Simulation summary

BiCl3 (Pmmn) by vdW-DF => mean atomic volume 29.9 Å³ per atom [lab value: BiCl3 (Pna21): volume 27.58 Å³/atom (diffraction)]
Ba2CaS3 (P-3m1) by PET-OMAD-S (machine-learned potential) => mean atomic volume 28.5 Å³ per atom
sodium gold hafnium telluride (NaAu3HfTe4) (P-43m) by MS2 => mean atomic volume 30.1 Å³ per atom
KVSe2O8 (C2/m) by r2SCAN => mean atomic volume 15.0 Å³ per atom
MnFe3Ga4 (R3) by PBEsol => mean atomic volume 12.7 Å³ per atom
CsLaGe2O6 (P4/mmm) by PET-OMAD-S (machine-learned potential) => mean atomic volume 12.0 Å³ per atom
vacancy-ordered double perovskite Cs2SnCl6 by LAK => mean atomic volume 31.0 Å³ per atom [lab value: volume 30.78 Å³/atom (diffraction)]
TaAu6Ni2 (C2/m) by MACE-MPA-0 (machine-learned potential) => mean atomic volume 16.4 Å³ per atom
delafossite CuScO2 (R-3m) by HSE06 => mean atomic volume 12.8 Å³ per atom [lab value: volume 12.75 Å³/atom (diffraction)]
Hf3Zr2MnGaSb2 (Amm2), alternating spin-up and spin-down (100) planes by HSE06 => mean atomic volume 21.6 Å³ per atom
InGa5Al2As8 (C2), at 1.5 GPa by HSE06 => mean atomic volume 23.1 Å³ per atom
FeCoNi5 intermetallic (Imm2) by PBEsol => mean atomic volume 10.5 Å³ per atom
silver manganese vanadium selenide (Ag3Mn3VSe8) (R-3m) by PET-OMat-S (machine-learned potential) => mean atomic volume 21.1 Å³ per atom
MoNi7 intermetallic (Fm-3m) by r2SCAN => mean atomic volume 11.1 Å³ per atom
VCrB2 (Amm2), +2.25% biaxial strain in the (001) plane by PET-OMAD-S (machine-learned potential) => mean atomic volume 8.8 Å³ per atom
Y4Hf3Zr3O18 (Cm), at 5 GPa by PBEsol => mean atomic volume 13.5 Å³ per atom